Benchmark for KCu4S3 (P4/mmm)

Resistivity at 300 K. Calculations give 64.39 μΩ cm with DFT (PBEsol) and 82.17 μΩ cm with r2SCAN meta-GGA. Measurements give 250 μΩ cm (298 K).

Density. Calculations give 4.53 g/cm³ with DFT (PBE), 4.78 g/cm³ with r²SCAN+rVV10, 4.829 g/cm³ with DFT (PBEsol), 4.77 g/cm³ with HSEsol and 4.68 g/cm³ with r2SCAN meta-GGA. Measurements give 4.565 g/cm³ (tetragonal, X-ray density).

Lattice constant a. Calculations give 3.852 Å with r2SCAN meta-GGA and 3.814 Å with DFT (PBEsol). Measurements give 3.908 Å (KCu4S3 type, single crystal, X-ray diffraction) and 3.899 Å (KCu4S3 type).

Band gap. Calculations give 0.00 eV with DFT (PBE), 0.00 eV with OFR2, 0.00 eV with optB88-vdW, 0.00 eV with HSE06 hybrid DFT, 0.00 eV with r2SCAN meta-GGA, 0.00 eV with SCAN, 0.00 eV with HSEsol, 0.00 eV with r²SCAN+rVV10, 0.00 eV with WC, 0.00 eV with DFT-LDA, 0.00 eV with MS-PBEl, 0.00 eV with revTPSS, 0.00 eV with HSE03 and 0.00 eV with DFT (PBEsol). Measurements give 0 eV (metallic, no gap).

Mean speed of sound. Calculations give 2.39 km/s with r2SCAN meta-GGA. Experiment gives 2.098 km/s (polycrystal, ultrasonic measurement) and 2.208 km/s (polycrystal, ultrasonic measurement).

Lattice constant c. Calculations give 9.314 Å with r2SCAN meta-GGA and 9.192 Å with DFT (PBEsol). Measurements give 9.28 Å (KCu4S3 type, single crystal, X-ray diffraction).